Computed values

- B2 MgTb: r2SCAN (remark: 4f levels left out) calculated band gap 0.00 eV
- Al8V7O25(BO3) (P1): HSE06 calculated band gap 2.21 eV
- Sn₁₅TcGe₃₁Si₁₆S (P1, no. 1): HSE06 calculated band gap 0.40 eV
- Th3W4N12 (Amm2): r2SCAN calculated band gap 0.46 eV
- CoCs₂O₂ (I4/mmm, no. 139): HSE06 calculated band gap 2.86 eV
- Rh2O3(II)-type chromium(III) oxide: HSE06 calculated band gap 4.50 eV [observed: Cr2O3 (eskolaite, R-3c): band gap = 3.5 eV]
- zinc hexafluorogermanate (R-3, no. 148): HSE06 calculated band gap 7.31 eV
- Ba₄GeTe₂ (Pbam, no. 55): HSE06 calculated band gap 0.65 eV
- V₃Zr₂YN₃ (Pmm2, no. 25): r2SCAN calculated band gap 0.00 eV
- W₁₁HfLu₇SbO₄₈ (P1, no. 1): HSE06 calculated band gap 5.63 eV
- beta-copper iodide (P-3m1, no. 164): DD-r²SCANH with spin-orbit coupling calculated band gap 3.24 eV [observed: CuI (F-43m): band gap = 3.0 eV (approximate)]
- CsSc3Te5 (P21/m): r²SCAN+rVV10 calculated band gap 0.67 eV
- Ba4Cu2MgScO5TeSeF (P4/nmm): HSE06+D3 calculated band gap 2.31 eV
- Ruddlesden-Popper Ba2ZrO4 (I4/mmm), start: r²SCAN: GW (G₀W₀@r²SCAN) calculated band gap 5.20 eV
- yttrium arsenate (Cmcm, no. 63): HSE06 calculated band gap 5.87 eV
- BeCdS₂ (I-42d, no. 122): HSE06 calculated band gap 3.56 eV
- AlSbO₃ (R-3, no. 148): an optimally tuned hybrid with spin-orbit coupling calculated band gap 4.75 eV
- ordered Hg₀.₅Cd₀.₅Te₀.₂S₀.₈ (P2₁, no. 4): r²SCAN+rVV10 calculated band gap 0.46 eV
- Mo₇TaGdCa₈Sr₇Ba₈O₄₈ (P1, no. 1): HSE06 calculated band gap 3.53 eV
- SnBeAg₂O₄ (I-4, no. 82): DD-r²SCANH with spin-orbit coupling calculated band gap 1.81 eV
- NdSr₂N₂Cl (P-3m1, no. 164): vdW-DF-cx (remark: 4f levels left out) calculated band gap 1.02 eV
- magnesium silicon phosphide (Pna2₁, no. 33): HSE06 calculated band gap 2.53 eV [observed: MgSiP2 (I-42d): band gap = 2.2 eV]
- LiZnGaS3 (Cm): HSE06 calculated band gap 3.42 eV
- Ni₅Co₁₂Sc₇ (P-43m, no. 215): r2SCAN calculated band gap 0.00 eV